Benchmark for YbPb (P4/mmm)

Volume
- measured: 28.72 Å³/atom (diffraction)
- calculated, DFT-r2SCAN: 28.31 Å³/atom
- calculated, DFT-PBEsol: 27.41 Å³/atom
- calculated, PET-OMat-S (machine-learned potential): 27.47 Å³/atom
- calculated, MACE-MPA-0 (machine-learned potential): 29.97 Å³/atom